(100)-oriented ordered In0.8Ga0.2P0.4As0.6 surface (Imm2, no. 44), 6.4 Å thick layer by PBE => ionization energy 4.97 eV
SnSSe (P3m1, no. 156), nanosheet, 1L by HSE06 => computed bandgap 1.67 eV [measured: SnSSe (alloy, P-3m1): band gap = 1.59 eV (nanostructure, diffuse reflectance)]
MgO (Fm-3m), (001) surface, 6.3 Å film by PBEsol => surface energy per unit area 1.02 J/m² [measured: surface energy = 1.2 J/m² ((001) face, extrapolated to 0 K)]
(100)-oriented Fe3Co2Pt surface (P2/m, no. 10), 6.3 Å thick layer by PBEsol => magnetic moment per atom 2.11 Bohr magnetons per atom
ScAl2BiO6 (R3, no. 146) by PBEsol0 (remark: doubtful: it includes the strain energy of another functional's geometry) => Sc3BiO6–Al3BiO6 mixing energy (R3 endmembers as reference) -45.23 meV per atom
(11-20)-oriented MnZnS2 surface (P3m1, no. 156), 5.8 Å thick layer by LDA (remark: not the ground state) => magnetic moment per atom 1.25 Bohr magnetons per atom
ordered Ge0.625Si0.375 (P3m1, no. 156), neutral Ge-on-Si antisite defect (site 2 of 3), 32-site supercell, μ_Si at the Si-rich limit by r2SCAN (remark: doubtful: it includes the strain energy of another functional's geometry) => E_form -0.15 eV
MoC (P63/mmc), (10-10) surface, 5.0 Å film by PBE => D(E) averaged from about 0.2 eV below to about 0.2 eV above E_F 0.735 states/eV per atom
(100)-oriented MgPb surface (Pmma, no. 51), 16.0 Å thick layer by PBEsol => computed bandgap 0.00 eV
PtCuAl3 (P3m1, no. 156), neutral Al vacancy (next to 6 Al, 3 Cu and 2 Pt), biaxially strained by +2% in the (0001) plane, cell of 45 atoms by PBE (remark: doubtful) => D(E) averaged from about 0.4 eV below to about 0.4 eV above E_F 0.195 states/eV per atom
In2SeS (P-3m1), sheet, 1 layer by LDA (remark: doubtful: it includes the strain energy of another functional's geometry) => E_form -0.51 eV per atom
ε-HfH2, neutral H vacancy, periodic cell with 48 atoms by optB86b-vdW => D(E) averaged from about 0.4 eV below to about 0.4 eV above E_F 0.209 states/eV per atom
SnC (Pnnm) by PBEsol => cell volume per atom 16.1 Å³ per atom
tetragonal LaC2 (I4/mmm) by PBE => E_form -0.25 eV per atom [measured: formation enthalpy = -17 kcal/mol, or -0.246 eV/atom (298 K)]
ordered Mg0.75Zn0.125Cd0.125S (P-1, no. 2) by optB88-vdW (remark: doubtful: it includes the strain energy of another functional's geometry) => E_form -1.41 eV per atom
NbMoTe4 (P-6m2, no. 187), neutral Mo interstitial, periodic cell with 24 atoms by rVV10 (remark: doubtful) => D(E) averaged from about 0.4 eV below to about 0.4 eV above E_F 0.357 states/eV per atom
β-Ge3N4 (P63/m) by HSE06@PBE => computed bandgap 3.63 eV
SnSi5C6 (P3m1, no. 156), P-on-C substitution (site 6 of 6), 16.7% P doping by PBE => mean dopant–neighbour distance over the 3 closest atoms 2.184 Å, volume change per atom 21.61 %
Al3PAsSb (P3m1, no. 156) by rSCAN (remark: doubtful: it includes the strain energy of another functional's geometry) => E_form -0.50 eV per atom
Y2Sc2InGa2N7 (Imm2) by PET-OMat-S (machine-learned potential) (remark: doubtful: the cell and its end members may not have kept one structure) => Y2Sc2In3N7–Y2Sc2Ga3N7 mixing energy (Imm2 endmembers as reference) 3.374 meV per atom
MgSn2SSe2 (P-3m1) by HSE06 => computed largest gap near E_F 0.381 eV, computed energy gap between occupied and unoccupied states 0.381 eV
(311)-oriented Mg surface (Fm-3m, no. 225), 9.5 Å thick layer by WC => computed bandgap 0.00 eV [measured: bulk Mg (P63/mmc): band gap = 0 eV (a metal, no gap)]
(101)-oriented Ta2Co surface (I4/mcm, no. 140), 5.7 Å thick layer by PBEsol => D(E) averaged from about 0.2 eV below to about 0.2 eV above E_F 1.262 states/eV per atom
ordered MoS1.5Te0.5 (P2_1/m, no. 11), nanosheet, 1L by PBE+D3(BJ) => energy of cleavage 0.52 J/m²